{"formula": "ZrSe2", "sg": "P-3m1", "case": "-4.5% uniaxial strain along [11-20]", "xc": "GFN1-xTB (tight binding)", "remark": "doubtful: it relaxed to a cell whose proportions differ from the given one's by over 8%", "calculated VBM–CBM gap [eV]": 0.02, "lab value": "unstrained ZrSe2 (P-3m1): band gap 1.2 eV"}
{"formula": "TiTa3C4", "sg": "Pmmm", "xc": "optB86b-vdW", "calculated VBM–CBM gap [eV]": 0.00}
{"formula": "CdSe", "sg": "F-43m", "case": "on the lattice of CdS", "xc": "GW (G0W0@PBEsol)", "calculated VBM–CBM gap [eV]": 1.49, "lab value": "unstrained CdSe (zincblende, F-43m): band gap 1.7 eV (300 K)"}
{"formula": "Rb2SrSnIBr5", "sg": "Pmmm", "case": "at 1 GPa", "xc": "SCAN", "calculated VBM–CBM gap [eV]": 1.19}
{"formula": "Pb8S2Se3Te3", "sg": "Pm", "xc": "PBEsol", "calculated VBM–CBM gap [eV]": 0.64}
{"formula": "HfRu2NiSi4", "sg": "Pm", "case": "+1% uniaxial strain along [001]", "xc": "LDA (VWN)", "calculated VBM–CBM gap [eV]": 0.00}
{"formula": "WMo3N2", "sg": "Cm", "case": "-1.5% biaxial strain in the (001) plane", "xc": "PW91", "calculated VBM–CBM gap [eV]": 0.00}
{"formula": "ZrTiO4", "sg": "P2/c", "xc": "HSE06", "calculated VBM–CBM gap [eV]": 4.36, "lab value": "ZrTiO4 (alloy, Pbcn): band gap 3.65 eV (diffuse reflectance at room temperature)"}
{"formula": "ZrHfSi2", "sg": "Pmmm", "case": "on the lattice of ZrTaSi2", "xc": "PBE", "calculated VBM–CBM gap [eV]": 0.00}
{"formula": "CaCdC2O6", "sg": "R-3", "xc": "PBE0@PBE", "calculated VBM–CBM gap [eV]": 6.32}
{"formula": "ZrVCN", "sg": "P4/mmm", "xc": "r²SCAN", "remark": "doubtful", "calculated VBM–CBM gap [eV]": 0.00}
{"formula": "TaNbO5", "sg": "Pmn21", "xc": "PW91", "calculated VBM–CBM gap [eV]": 2.12}